First-principles data

AlGaN2 (space group P3m1, No. 156) (+2% (0001) biaxial strain, out-of-plane dimension fixed) was studied in PET-OMAD-S (machine-learned potential), where its ΔE vs. the undeformed cell equals 12.64 meV atom⁻¹ and its direction-averaged in-plane stress σip (positive for tension) equals 8.843 GPa.
Within PBE+D3(BJ), PtSnS4 (space group P3m1, No. 156) is found to have a total (electronic + ionic) dielectric constant of 15.0.
WTi3O8 (space group C222) (-3% biaxial strain in the (010) plane) was studied in SevenNet-l3i5 (machine-learned potential), where its mean atomic volume equals 12.2 Å3/atom.
Within r2SCAN+rVV10, AlN (remark: doubtful: it includes the strain energy of another functional's geometry) is found to have an enthalpy of formation of -1.74 eV per atom. Measurements on it find a formation enthalpy of -318 kJ/mol (298.15 K).
Within vdW-DF, PbSiAs2 (space group R3m, No. 160) is found to have a N(E) within ~0.2 eV of EF of 0.114 states/eV per atom.
Mn2P2S3Se3 (space group Cm, No. 8) ((001) plane strained biaxially by -1.5%) was studied in DFT (LDA), where its mean atomic volume equals 19.9 Å3/atom.
Within PBE+U, MnCu5O4 (space group Aea2, No. 41) is found to have a lattice parameter a of 4.745 angstrom, a b of 10.59 angstrom and a length of lattice vector c of 10.30 angstrom.
Within DFT (LDA), Pb2ZrTiO6 (space group Pmm2) (-2.25% biaxial strain in the (100) plane) is found to have a hole effective mass mh* harmonically averaged over directions of 0.657 m_e.
C (space group Fd-3m, No. 227) was studied in GFN1-xTB (tight binding), where its computed smallest direct gap equals 6.040 eV. In the lab, C (Fd-3m) shows a smallest direct gap of 7.4 eV (diamond, 300 K).
AlRuBi2O6 (space group Fm-3m, No. 225) (pressurized to 8 GPa) was studied in DFT-PBEsol (remark: doubtful), where its magnetic moment per atom equals 0.05 μB/atom.
wurtzite HgTe (space group P6_3mc, No. 186) was studied in DFT-PBE (remark: doubtful), where its mean atomic volume equals 37.1 Å3/atom. Experimentally, HgTe (F-43m) has a volume of 34.01 Å³/atom (diffraction).
Within WC, NbTaP2 (space group Imm2, No. 44) (strained +3% in shear between [010] and [100]) is found to have a ΔE vs. the undeformed cell of 8.887 meV atom⁻¹ and a shear stress τ of 6.057 GPa.
ScNaF4 (space group P-6, No. 174) ((11-20) plane strained biaxially by +1%) was studied in PET-OMat-S (machine-learned potential), where its mean atomic volume equals 11.1 Å3/atom. In the lab, unstrained ScNaF4 (P31) shows a volume of 12.50 Å³/atom (293 K, diffraction).
Within DFT-PBEsol, B2 InY (space group Pm-3m) is found to have a mean atomic volume of 25.4 Å3/atom. When InY (Pm-3m) is measured, the volume is 27.65 Å³/atom (diffraction).
Within RPBE, PbBaOS (space group R3m, No. 160) ([0001] axis strained uniaxially by +2%) is found to have an electron effective mass m* of 0.30 m_e.
Fe3Pd2 (space group I4/mmm, No. 139) was studied in EAM (force field), where its elastic tensor component C44 equals 102.3 GPa.
InSb (+3% (001) biaxial strain, out-of-plane dimension fixed) was studied in DFT-PBE, where its ΔE vs. the undeformed cell equals 15.74 meV atom⁻¹ and its direction-averaged in-plane stress σip (positive for tension) equals 2.138 GPa.
Within r2SCAN+D3(BJ), InB7P8 (space group Pmm2) (at 3 GPa) is found to have a mean atomic volume of 15.8 Å3/atom.
Within DFT-PBE, C3Si (space group P3m1, No. 156) is found to have an enthalpy of formation of 0.43 eV per atom.
Within PBE+D2, Te (space group C2/m, No. 12) is found to have a N(E) within ~0.2 eV of EF of 0.493 states/eV per atom and an energy per atom referenced to the P3121 structure of 26.23 meV atom⁻¹.
Co6Rh (space group Cmcm, No. 63) was studied in PET-OMat-S (machine-learned potential), where its mean atomic volume equals 12.2 Å3/atom.
Within PET-OMat-S (machine-learned potential), Co2RhTa (space group P4/mmm, No. 123) (+1.5% (100) biaxial strain, out-of-plane dimension fixed) (remark: without LO-TO splitting) is found to have a maximum zone-center phonon frequency (no LO-TO splitting) of 227 cm⁻¹.
HfSi5C4Ge2 (space group Pmm2, No. 25) ((100) plane strained biaxially by +0.8%) was studied in DFT-PBE, where its lattice parameter a equals 3.365 angstrom, its b equals 3.420 angstrom, its length of lattice vector c equals 15.23 angstrom, its theoretical density equals 4.853 g/cm³, its mean distance to the closest neighbouring atom equals 2.065 angstrom and its shortest center-to-vertex distance in the Ge coordination polyhedron equals 2.313 angstrom.
Within WC, InNaO (space group P4/mmm) (+2.4% biaxial strain in the (001) plane, other dimensions held) is found to have a N(E) within ~0.2 eV of EF of 0.224 states/eV per atom and an average electron speed at the Fermi level of 5.333 10⁵ m/s.
Within DFT-PBEsol, Ga3InO6 (space group R3, No. 146) ([0001] axis strained uniaxially by -0.75%) is found to have a mean atomic volume of 10.4 Å3/atom.
SiO2 (space group P6_222, No. 180) ((11-20) plane strained biaxially by -1%) was studied in DFT-r2SCAN, where its lattice parameter a equals 5.038 angstrom, its length of lattice vector c equals 5.489 angstrom, its theoretical density equals 2.457 g/cm³, its mean distance to the closest neighbouring atom equals 1.605 angstrom, its shortest center-to-vertex distance in the Si coordination polyhedron equals 1.604 angstrom and its first-shell Si bond distance (max.) equals 1.607 angstrom. Experiment gives unstrained SiO2 (β-quartz, P6222) a = 5.01, c = 5.47 Å (high-temperature phase) and a density of 2.53 g/cm³ (high-temperature form).
Within DFT-r2SCAN, CaSrSn2O6 (space group P4/mmm) is found to have a computed smallest direct gap of 3.331 eV.
Mn3CoCu2O8 (space group P2/c, No. 13) was studied in PBE+U, where its magnetic moment per atom equals 0.86 μB/atom.
Within mBJ, CdPbSeTe (space group R3m, No. 160) ((10-10) plane strained biaxially by -1.2%) is found to have a computed bandgap of 0.65 eV.
AgSbS2 (space group R-3, No. 148) was studied in PET-MAD-S 1.6 (machine-learned potential), where its bulk elastic modulus equals 28 GPa.
InCdScO4 (space group R3m, No. 160) (pressurized to 5 GPa) was studied in DFT-PBEsol, where its mean atomic volume equals 13.3 Å3/atom.
Within DFT (LDA), AlIrTh (space group P-62m, No. 189) is found to have a N(E) within ~0.2 eV of EF of 0.591 states/eV per atom.